Calculated properties

## ordered Sn0.25Ge0.125Si0.625 (P3m1, No. 156)
HSE06 results
V/N: 24 Å³ per atom

## AlScO3 (P21/m)
r²SCAN+rVV10 results
V/N: 11 Å³ per atom
experiment: AlScO3 (Pnma): volume 9.30 Å³/atom (diffraction)

## MgBeGe2As4 (I-4)
rSCAN results
V/N: 22 Å³ per atom

## NiCu2 (P-3m1, No. 164), +1.5% uniaxial strain along [11-20]
HSE06 results
V/N: 11 Å³ per atom

## BiCuO4 (Cmmm, No. 65), +0.5% biaxial strain in the (001) plane
PBEsol results
V/N: 12 Å³ per atom

## Mg4ZnCdS6 (C2/m, No. 12), at 15 GPa
r2SCAN results
V/N: 16 Å³ per atom

## MgHgZn2S4 (R3m, No. 160), +1.2% biaxial strain in the (0001) plane
HSE06 results
V/N: 22 Å³ per atom

## InAlPAs (P3m1)
PET-OMat-S (machine-learned potential) results
V/N: 25 Å³ per atom